Computed values

r2SCAN+D3(BJ) predicts that WSn2S5Te (#156) has a D(E) averaged from about 0.2 eV below to about 0.2 eV above E_F of 0.179 states/eV per atom. Experiment gives unstrained OsP2 (Pnnm) a band gap of 1.13 eV (powder, 298 K, diffuse reflectance). LAK predicts that OsP2 (Pnnm) (on the lattice of OsAs2) has a calculated E_g of 0.82 eV.